{"formula": "MgPdAu6", "sg": "I4/mmm, tetragonal", "xc": "PET-OMAD-S (machine-learned potential)", "G_VRH [GPa]": 34.29, "modulus of elasticity (Hill average) [GPa]": 95.57, "elastic constant C11 [GPa]": 184.1, "elastic constant C12 [GPa]": 135.3, "elastic constant C13 [GPa]": 131.9, "elastic constant C33 [GPa]": 180.0}
{"formula": "CoNi2", "sg": "P-3m1, trigonal", "case": "(0001)-oriented surface, 12.0 Å thick film", "xc": "GGA-PBEsol", "density of states within about 0.2 eV of the Fermi energy [states/eV per atom]": 1.274, "spin polarization P close to the Fermi level [%]": -74.26, "largest single-site spin moment (m_max) [Bohr magnetons]": 1.753}
{"formula": "Ra2ScPtO6", "sg": "Fm-3m, cubic", "case": "neutral O self-interstitial (O_i), 40 atoms per supercell", "xc": "r²SCAN", "maximum host-atom displacement [Å]": 0.352}
{"formula": "ThSi2-type yttrium disilicide", "xc": "M06-SX", "density of states within about 0.4 eV of the Fermi energy [states/eV per atom]": 0.339}
{"formula": "InAlPAs", "sg": "P-4m2", "case": "neutral As-on-P antisite, 32-atom cell", "xc": "DD-r2SCANH", "theoretical maximum bandgap in the neighbourhood of the Fermi energy [eV]": 2.167, "theoretical energy separation between the highest filled and lowest empty states [eV]": 2.167}
{"formula": "Rh3Pt5", "sg": "I4/mmm", "case": "neutral Rh vacancy (next to 10 Pt and 2 Rh), 32-atom cell, Rh-rich", "xc": "HSE06", "remark": "doubtful: it includes the strain energy of another functional's geometry", "formation enthalpy [eV]": 0.95}
{"formula": "ordered Mg0.25Zn0.75O", "sg": "I4/mmm, tetragonal", "xc": "GGA-PBEsol", "theoretical band gap Eg [eV]": 1.27, "measured": "Mg0.25Zn0.75O (alloy, wurtzite, P63mc): band gap 3.8 eV (film, 300 K, optical absorption)"}
{"formula": "TaNb4Si3", "sg": "C2/c, monoclinic", "xc": "HSE06", "density of states within about 0.4 eV of the Fermi energy [states/eV per atom]": 0.410}